Q: What does optB88-vdW//rev-vdW-DF2 give for BiI3-type vanadium(III) bromide (remark: open d shells are described poorly without a U; only collinear orders in a small cell were searched)?
A: The total magnetic moment per formula unit is 2 Bohr magnetons and the maximum on-site magnetic moment is 1.95 Bohr magnetons.

Task: estimate the optB88-vdW//rev-vdW-DF2 result for VF3 (space group R-3c) (remark: open d shells are described poorly without a U; only collinear orders in a small cell were searched).
Answer: total magnetic moment per formula unit 2 Bohr magnetons and maximum on-site magnetic moment 1.84 Bohr magnetons

Q: What does rev-vdW-DF2 give for ZrCl$_{3}$ (zirconium trichloride) (space group P6$_{3}$/mcm) (remark: has imaginary modes; open d shells are described poorly without a U; only collinear orders in a small cell were searched)?
A: The total magnetic moment per formula unit is 0.13 Bohr magnetons and the maximum on-site magnetic moment is 0.10 Bohr magnetons.

In the lab, CoF2 (P42/mnm) shows an ordered moment of 2.57 μB (for Co, at a low temperature).
Task: estimate the RPBE//rev-vdW-DF2 result for CoF$_{2}$ (cobalt(II) fluoride) (space group P4$_{2}$/mnm) (remark: open d shells are described poorly without a U; only collinear orders in a small cell were searched).
Answer: total magnetic moment per formula unit 0.00 Bohr magnetons and maximum on-site magnetic moment 2.64 Bohr magnetons

Task: estimate the RPBE//rev-vdW-DF2 result for τ-Co$_{23}$B$_{6}$ (remark: a lower electronic state may exist; only collinear orders in a small cell were searched).
Answer: total magnetic moment per formula unit 28.43 Bohr magnetons and maximum on-site magnetic moment 1.93 Bohr magnetons

In experiments on CuCl2 (C2/m), the ordered moment is 0.5 μB (for Cu, at 2 K, by neutron diffraction, on a powder).
Task: estimate the optB88-vdW//rev-vdW-DF2 result for tolbachite (copper(II) chloride) (remark: open d shells are described poorly without a U; only collinear orders in a small cell were searched).
Answer: total magnetic moment per formula unit 0.99 Bohr magnetons and maximum on-site magnetic moment 0.51 Bohr magnetons

Q: What does rev-vdW-DF2 give for β-triniobium octabromide (remark: open d shells are described poorly without a U; only collinear orders in a small cell were searched)?
A: The total magnetic moment per formula unit is 0.00 Bohr magnetons and the maximum on-site magnetic moment is 0.09 Bohr magnetons.